WC run on MgZnGeSe3S (space group P1, No. 1) finished: mean electron effective mass = 0.17 electron masses
PET-OMAD-S (machine-learned potential) run on defect chalcopyrite CdGa2S4 (space group I-4, No. 82) (remark: without LO-TO splitting) finished: highest zone-center phonon frequency = 354 cm⁻¹ [measured: highest zone-centre phonon = 367 cm⁻¹ (infrared reflectivity)]
DFT-HSE06 run on rock-salt GaN (space group Fm-3m, No. 225), uniaxial [001] strain of -1% finished: theoretical smallest direct gap = 4.105 eV [measured: unstrained GaN (2H, P63mc): band gap = 3.4 eV]
DFT-HSE06 run on TlZnRhI6 (space group P312, No. 149) finished: volume = 38.5 Å³ per atom
r2SCAN+D4 run on Ca3BSbO3 (space group P63/mmc) finished: hole mass (harmonic mean over directions) = 0.672 m_e
DFT-PBEsol run on BeZn4S4Se (space group R3m, No. 160) finished: lowest optical phonon at the zone centre (negative if imaginary) = 44.89 cm⁻¹, mean electronic relative permittivity = 6.143, long-wavelength refractive index (mean over directions) = 2.478, birefringence (extraordinary less ordinary index) = 0.024
HSE06+D3(BJ) run on Ga2SeS (space group R3m, No. 160) finished: theoretical smallest direct gap = 2.245 eV
MACE-MPA-0 (machine-learned potential) run on SrCaSc2As2O2 (space group Pm, No. 6) finished: volume = 22.1 Å³ per atom
PBEsol+DMFT run on CoInSi (space group P21/m, No. 11), (010) plane strained biaxially by +1% finished: largest lasting moment of a d shell in the paramagnet = 0.119 μB, largest instantaneous moment of a d shell = 1.331 μB, mass enhancement of the quasiparticles = 1.225
PET-OMAD-S (machine-learned potential) run on LaMo2Si2C (space group P4/mmm, No. 123) finished: volume = 16.0 Å³ per atom
MACE-MPA-0 (machine-learned potential) run on RuW3CN3 (space group Amm2, No. 38) (remark: without LO-TO splitting) finished: highest zone-center phonon frequency = 514 cm⁻¹
DFT-PBEsol run on SrYZn2Si2 (space group P-3m1, No. 164) finished: bulk modulus = 71 GPa